tetragonal ordered NaTa₀.₅Nb₀.₅O₃ in P4/m, No. 83, ε_biax = +1% in the (001) plane by DFT (PBE) → theoretical Eg (direct) 2.136 eV
tetragonal AsNbO₄ in P4̄m2, No. 115 by DFT-LDA (remark: doubtful: the gap is so narrow that the bands may be crossed or inverted) → theoretical Eg (direct) 0.864 eV
trigonal ordered AlTe₀.₅Se₀.₂₅S₀.₂₅ in P3m1, No. 156 by HSE06@PBE → theoretical Eg (direct) 1.915 eV
tetragonal Ga₂AlN₃ in I4̄m2, No. 119, [100], [001] shear strain component = +3% by HSE06@PBE → theoretical Eg (direct) 3.679 eV; vs observed: Ga2AlN3 (alloy, P63mc): band gap 4.09 eV (film, photoluminescence peak)
tetragonal ordered Sn₀.₅Ge₀.₅C₇ in P4̄m2, No. 115, ε_biax = +1% in the (001) plane by HSE06 hybrid DFT → theoretical Eg (direct) 2.754 eV
rock-salt CsCl in Fm-3m by GW (G0W0 from LDA) → theoretical Eg (direct) 7.487 eV; vs observed: CsCl (Pm-3m): band gap 8.3 eV
alpha-ZrNI in Pmmn, No. 59 by PBE0@PBE → theoretical Eg (direct) 3.119 eV
ferroelectric orthorhombic ZrO₂, +3% axial strain in the [010] direction by HSE06@PBE → theoretical Eg (direct) 5.944 eV; vs observed: unstrained ZrO2 (monoclinic, P21/c): smallest direct gap 5.3 eV (electron energy loss spectroscopy)
orthorhombic Ba₂SrTi₃O₉ in Cmmm, No. 65 by revPBE → theoretical Eg (direct) 2.027 eV
monoclinic Pb₃ZrTi₂O₉ in Cm, No. 8, ε_biax = +1% in the (001) plane by DFT (PBEsol) → theoretical Eg (direct) 2.533 eV
rutile (TiO₂) by DFT (PBEsol) → theoretical Eg (direct) 1.724 eV; vs observed: smallest direct gap 3.2 eV (rutile)
HfS2 in P42/nmc by rVV10 → theoretical Eg (direct) 0.760 eV
ThO2 in Pnma by r2SCAN meta-GGA → theoretical Eg (direct) 4.022 eV; vs observed: ThO2 (fluorite (cubic), Fm-3m): band gap 5.4 eV (single crystal, spectroscopic ellipsometry)
hafnon (HfSiO₄), [100], [001] shear strain component = +1.12% by HSE06@PBE → theoretical Eg (direct) 7.651 eV
tetragonal WO₃ in P4̄2₁m, No. 113 by HSE06@PBE → theoretical Eg (direct) 2.764 eV; vs observed: WO3 (P21/c): smallest direct gap 3.5 eV (direct optical gap, photoelectrochemical)
orthorhombic ordered PbZr₀.₅Ti₀.₅O₃ in Pmm2, No. 25, ε_biax = +1.5% in the (010) plane by GW (G0W0 from PBE) → theoretical Eg (direct) 3.591 eV
pyrargyrite Ag3SbS3 in R3c, -1.2% biaxial strain in the (0001) plane by HSE06@PBE → theoretical Eg (direct) 1.466 eV
Mg2SnSiN4 in I-4, +0.8% uniaxial strain along [001] by DFT (PBE) → theoretical Eg (direct) 2.301 eV
trigonal BeZnSe₂ in P3m1, No. 156, [11̄00], [0001] shear strain component = +3% by HSE06@PBE → theoretical Eg (direct) 3.326 eV
trigonal ordered Ga₀.₃₇₅Al₀.₆₂₅As in P3m1, No. 156, biaxially strained by +2.4% in the (112̄0) plane, cell otherwise fixed by PBE0@PBE → theoretical Eg (direct) 1.982 eV
AlBAs₂, 2D sheet by HSE06@PBE → theoretical Eg (direct) 2.228 eV
monoclinic ordered GeS₀.₅Se₀.₅ in P2₁/m, No. 11 by GLLB-SC → theoretical Eg (direct) 1.825 eV; vs observed: GeS0.5Se0.5 (alloy, Pnma): smallest direct gap 1.38 eV (polarised absorption and photoreflectance)
rhombohedral InGaAsCl in R3m, No. 160 by DFT-LDA → theoretical Eg (direct) 1.145 eV
tetragonal Ba₂HfPbO₆ in P4/mmm, No. 123, +2.4% axial strain in the [001] direction by r2SCAN meta-GGA → theoretical Eg (direct) 0.887 eV